Simulation summary

At the SevenNet-0 (machine-learned potential) level, Mg2 Mn5 Se2 Te5 (R3m, no. 160) (remark: not the ground state) shows a volume of 30.9 Å³/atom.

Experimentally, CuGaSe2 (I-42d) has a volume of 21.76 Å³/atom (293 K, diffraction). According to CHGNet 0.3.0+D3(BJ) (machine-learned potential), chalcopyrite copper gallium selenide has a volume of 21.6 Å³/atom.

According to r2SCAN, Al5 Si1 (P$\bar{6}$2m, no. 189) has a volume of 15.6 Å³/atom.

According to MACE-MPA-0 (machine-learned potential), barium aluminum niobate (Ba$_{2}$AlNbO$_{6}$) (Fm$\bar{3}$m, no. 225) has a volume of 13.1 Å³/atom.

At the r2SCAN level, P1 Pd5 Sc1 (P4/mmm, no. 123) shows a volume of 15.4 Å³/atom.

According to HSE06, Br4 Cl1 I1 In4 Rb2 (Cmmm, no. 65) has a volume of 40.0 Å³/atom.

At the r2SCAN level, Na3Li5Te4 (P-43m) shows a volume of 26.6 Å³/atom.

At the HISS level, In1 N6 Sc1 Zr4 (C2/m, no. 12) shows a volume of 11.8 Å³/atom.

At the PET-OMAD-S (machine-learned potential) level, Ca1 S4 Sr3 (P4/mmm, no. 123) shows a volume of 25.6 Å³/atom.

According to PET-OMAD-S (machine-learned potential), Sr2Zn2Sb2O (P63/mmc) has a volume of 23.5 Å³/atom.

According to vdW-DF3-opt2, Se4 Te1 W1 (P2/m, no. 10) has a volume of 25.1 Å³/atom.

According to LDA, Zn2Si2PAs3 (C2) (+2% biaxial strain in the (001) plane) has a volume of 20.6 Å³/atom.

According to PET-MAD-S 1.6+D3(BJ) (machine-learned potential), Al6AsP3Sb2 (P1) has a volume of 23.3 Å³/atom.

According to MACE-MPA-0 (machine-learned potential), Hg5 S3 Te2 (I$\bar{4}$m2, no. 119) has a volume of 30.9 Å³/atom.

At the r2SCAN+rVV10 level, In1 Pd3 (P6$_{3}$/mmc, no. 194) shows a volume of 15.8 Å³/atom.

According to PET-MAD-S 1.6 (machine-learned potential), Cd1 Sn1 Te4 Zn2 (C2/m, no. 12) has a volume of 26.6 Å³/atom.